ordered PtSn₀.₅Si₀.₅ [Pmn2₁, #31], compare: mixture by DFT (PBEsol) -> V0 (PBEsol) 17.00 Å³/atom, PBEsol formation energy -0.618 eV/atom
Na2SiN2 [I-42d] by HSE06 hybrid DFT -> calculated direct gap Eg^dir 3.62 eV, mass per unit volume 3.00 g/cm3
KLa2FeO4 [P-3m1] by a learned potential -> MLIP-relaxed energy of the most stable alternative polymorph from a structure search relative to the MLIP-relaxed crystal 8 meV per atom
wurtzite zinc(II) sulfide [P6₃mc, #186] by an optimally tuned hybrid with spin-orbit coupling -> calculated bandgap 4.06 eV [lab value: band gap 3.91 eV (2H, 2 K, gap at Gamma)]
GdRh₂Zn [Fm3̄m, #225] by DFT (PBE) -> highest magnetic moment on any atom 6.90 Bohr magnetons, saturation magnetization 0.00 T, magnitude of the spin polarization at the Fermi level 0.0 %, energy gain of the FM state over the most stable alternative spin configuration -5 meV per magnetic atom
FeCo₂Ir₅ [C2/m, #12] by r2SCAN meta-GGA -> energy gain of the FM state over the most stable alternative spin configuration -63 meV per magnetic atom
cryolite (trisodium hexafluoroaluminate) by the RPA on the volume (on PBEsol's orbitals) -> RPA atomic volume 11.70 Å³/atom [lab value: volume 11.75 Å³/atom (diffraction)]
NiAs-type titanium monoantimonide [P6₃/mmc, #194] by PBEsol with the coupling to phonons -> Sommerfeld coefficient 6.07 mJ/(mol K²)
Cs2K2Ti3F12 [C2/m] by r2SCAN+U -> formation enthalpy -3.37 eV/atom
Ti₆GeTe₂ [P6̄2m, #189] by DFT (PBEsol) -> formation enthalpy -0.57 eV/atom
iron(III) phosphate [Cmcm, #63] by r2SCAN meta-GGA -> cell volume per atom 10.8 Å³/atom [lab value: FePO4 (P3121): volume 13.66 Å³/atom (293 K, diffraction)]
SbNS₂F₆ [C2/m, #12] by r2SCAN+rVV10 -> mass per unit volume 3.25 g/cm3, energy relative to competing phases 68 meV per atom, cohesive energy of the solid 3.57 eV/atom